{"formula": "KSbTe₂", "sg": "C2/c, no. 15", "xc": "r2SCANh", "computed Eg [eV]": 1.60}
{"formula": "Sn₈Ba₃", "sg": "P-3m1, no. 164", "xc": "DFT-LDA", "computed Eg [eV]": 0.00}
{"formula": "K2CrCl4", "sg": "P21/c", "xc": "r2SCAN+rVV10", "maximum atomic magnetic moment μ_max [μB]": 3.41, "spontaneous magnetization [T]": 0.00, "energy by which FM order is favored over the best competing order [meV per magnetic atom]": -2}
{"formula": "MnB₂O₄", "sg": "C2, no. 5", "xc": "r2SCAN+U", "total magnetic moment per atom [μ_B/atom]": 0.00}
{"formula": "PdHfGe", "sg": "P-62m, no. 189", "xc": "DFT (r2SCAN)", "modulus of rigidity [GPa]": 70, "E [GPa]": 184}
{"formula": "TiLiCl₃", "sg": "C222, no. 21", "xc": "r2SCAN+U+rVV10", "V/N [Å3/atom]": 20.6}
{"formula": "BaCsBr₃", "sg": "Cmcm, no. 63", "xc": "DFT (PBE)", "density [g/cm3]": 3.73, "cohesive energy of the solid [eV/atom]": 3.42, "measured": "BaCsBr3 (phase not stated): density 3.8 g/cm³ (single crystal, Eu-doped)"}
{"formula": "Sr2CrTcO6", "sg": "Cmc21", "xc": "r2SCAN+U", "total magnetic moment per atom [μ_B/atom]": 0.10}
{"formula": "Be₃Sc₆Si₈", "sg": "P-62m, no. 189", "xc": "DFT (r2SCAN)", "computed Eg [eV]": 0.00}
{"formula": "hexagonal lanthanum bromide", "xc": "r2SCAN+rVV10", "V/N [Å3/atom]": 30.9, "measured": "volume 30.98 Å³/atom (diffraction)"}
{"formula": "Mn₄NaKP₄", "sg": "P4/mmm, no. 123", "case": "double counting: fixed, kelvin: 600", "xc": "PBEsol+DMFT at 600 K with a fixed double counting", "smaller of the magnetic-ion shares of the valence and conduction band edge states in DMFT, taken as 0 when no gap exists or a wide band sets it [%]": 0.0}
{"formula": "BeCN₂", "sg": "Pna2₁, no. 33", "xc": "a fit to the RPA's screening (on r2SCAN's bands)", "inverse screening length [Å⁻¹]": 1.61}